compound; space group; case; method; volume [Å³ per atom]; measured
Ba0.9Ca0.1WO4; I41/a, tetragonal; disordered solid solution; r2SCAN; 16.4; -
Cu2ZnSn0.625Ge0.375S4; Pmn21, orthorhombic; disordered solid solution; r2SCAN; 19.3; -
Nb5Se2Te2; I4/m, tetragonal; disordered solid solution; r2SCAN; 20.6; -
CdSe0.625Te0.375; P63mc; random alloy; r2SCAN+rVV10; 30.6; -
Bi0.75Sb1.25S3; Pnma; random alloy; r2SCAN+rVV10; 24.9; -
AgIn3P2Se2; P-4m2, tetragonal; -; r2SCAN+rVV10; 26.5; -
NiCoTe4; C2/m, monoclinic; -; r2SCAN+rVV10; 22.7; -
W(Te0.75Se0.25)2; P63/mmc, hexagonal; disordered solid solution; r2SCAN+rVV10; 24.6; -
PbInBr3; P21/m; -; r2SCAN+rVV10; 35.2; -
strontium iron rhenium oxide; I4/m, tetragonal; -; r2SCAN; 12.2; -
barium magnesium niobium oxide; P-3m1, trigonal; -; r2SCAN; 13.7; volume 13.64 Å³/atom (diffraction)
MnIr0.25Pd0.75; P4/mmm, tetragonal; disordered solid solution; r2SCAN; 14.5; -